Simulation summary

columbite-type ZnV2O6, T/K = 300 | r2SCAN meta-GGA | frequency below which phonons contribute 50% of κL in 100 nm grains 83 cm-1 | frequency below which phonons contribute 90% of κL in 100 nm grains 317 cm-1
NdAlO3 in R-3c | r2SCAN meta-GGA | mean onsite force constant of the neodymium atoms 212 N/m | mean onsite force constant of the aluminum atoms 331 N/m | mean onsite force constant of the oxygen atoms 222 N/m
Sc5Ge4 in Pnma, T/K = 300 | r2SCAN meta-GGA | size of cubic forces relative to harmonic forces in per cent for classical thermal motion 17 | four-phonon percentage of the total scattering rate of heat-carrying phonons 6 | Wigner coherence term as a percentage of total κL 13
Mg2TeS in R3m, holes | r²SCAN + SOC | highest power factor normalised by the relaxation time at 300 K 7.0 ×10¹⁰ W/(m K² s) | highest power factor normalised by the relaxation time at 600 K 13 ×10¹⁰ W/(m K² s) | highest power factor normalised by the relaxation time at 900 K 18 ×10¹⁰ W/(m K² s)
BaRh2(P2O7)2 in P-1 | HSE06 hybrid DFT | clamped-ion dielectric permittivity ε(∞) 3.17 | n 1.78 | n_max − n_min 0.077 | optical reflectivity at photon energies below Eg 0.079 | αe 27.8 Å³ per formula unit
TeO2 in Pmc2_1 | r²SCAN+rVV10 (remark: has imaginary modes; without LO-TO splitting) | highest optical phonon frequency at Γ 790 cm-1 [measured: TeO2 (alpha-TeO2 tetragonal, P41212): highest zone-centre phonon = 784 cm⁻¹ (single crystal, polarized Raman)]
Ba6Te5S in C2/m, at 300 K | r²SCAN+rVV10 | size of cubic forces relative to harmonic forces in per cent for classical thermal motion 20 | four-phonon percentage of the total scattering rate of heat-carrying phonons 11 | Wigner coherence term as a percentage of total κL 7
T-La2CuO4 in I4/mmm | HSE06 hybrid DFT | clamped-ion dielectric permittivity ε(∞) 4.80 | n 2.19 | n_max − n_min 0.011 | optical reflectivity at photon energies below Eg 0.139 | αe 12.6 Å³ per formula unit [measured: La2CuO4 (Cmce): electronic permittivity = 5]